When rhombohedral BaAu₄Bi₂ [R3̄m, no. 166] ((0001) plane strained biaxially by -1%) is calculated with PBE, the volume per atom is 27.9 Å^3/atom. When tetragonal Fe₂CoPt₂ [I4mm, no. 107] is calculated with PET-OMat-S (machine-learned potential), the ΔH_f is -0.08 eV atom⁻¹. We ran PBE on V6PtSi [Pm-3] (-0.75% biaxial strain in the (001) plane) and found that its lowest Γ-point phonon frequency excluding acoustic modes (imaginary reported as negative) is 85.22 cm-1. When hexagonal MoReSe₄ [P6̄m2, no. 187] (pressure: 1 GPa) is calculated with PBE+D3(BJ), the ΔV/V is -1.865 %. When hexagonal Al₂CO [P6̄m2, no. 187] (pressure: 6 GPa) is calculated with PBEsol, the lowest Γ-point phonon frequency excluding acoustic modes (imaginary reported as negative) is 307.8 cm-1, the average electronic part of the relative permittivity is 5.207 and the static refractive index n(0) averaged over directions is 2.282. In experiments on Al2CO (hexagonal, P63mc) at ambient pressure, the refractive index is 2.16 (at 589 nm, along c). When tetragonal Cs₄TiSnCl₁₂ [P4/mmm, no. 123] (pressure: 1 GPa) is calculated with PBEsol (remark: doubtful), the reciprocal of the direction-averaged inverse hole effective mass is 2.083 m0. We ran GW (G0W0@PBE) on cubic CaZrO3 [Pm-3m] and found that its calculated bandgap is 4.97 eV. We ran PBE on trigonal NaCuInGaO₄ [P3m1, no. 156] and found that its theoretical density is 5.131 g/cc, its average nearest-neighbor distance is 2.018 angstrom, its a-axis length is 3.200 angstrom, its unit-cell parameter c is 12.23 angstrom and its ⟨d⟩ from the Na site to its 2 NNs is 2.126 angstrom. When tetragonal HfZrTa₂S₈ [P422, no. 89] is calculated with PBEsol, the theoretical density is 6.434 g/cc, the average nearest-neighbor distance is 2.419 angstrom, the a-axis length is 6.203 angstrom, the unit-cell parameter c is 5.956 angstrom and the ⟨d⟩ from the Ta site to its 4 NNs is 2.373 angstrom. We ran PBE on cubic Sc₃InN₄ [P4̄3m, no. 215] and found that its calculated direct band gap is 2.165 eV. When trigonal InAlAsSb [P3m1, no. 156] (+1% strain along [112̄0], no Poisson relaxation) is calculated with PBE+D3(BJ), the calculated bandgap is 0.00 eV. When monoclinic MnReS₄ [P2/m, no. 10] is calculated with PBEsol, the volume per atom is 14.5 Å^3/atom. When cubic LaPb₃ [Pm3̄m, no. 221] (lattice fixed to that of LaSn₃) is calculated with PBEsol (remark: doubtful), the density of states N(E) averaged over approximately E_F ± 0.2 eV is 0.602 states/eV per atom and the average Fermi velocity is 5.481 10⁵ m/s. We ran LDA on hexagonal Ta₂VN₃ [P6̄, no. 174] (-2.25% biaxial strain in (0001), no Poisson relaxation) and found that its average nearest-neighbor distance is 2.009 angstrom, its min. V–1NN distance is 2.026 angstrom and its longest center-to-vertex distance in the V coordination polyhedron is 2.026 angstrom. We ran PBEsol on a sheet of HfSn2STe4Se and found that its density of states N(E) averaged over approximately E_F ± 0.2 eV is 0.235 states/eV per atom. We ran LDA on 1T-NiTe2 [P-3m1] (-2% biaxial strain in the (0001) plane) and found that its volume per atom is 21.5 Å^3/atom. As measured, unstrained NiTe2 (P-3m1) has a volume of 22.94 Å³/atom (diffraction).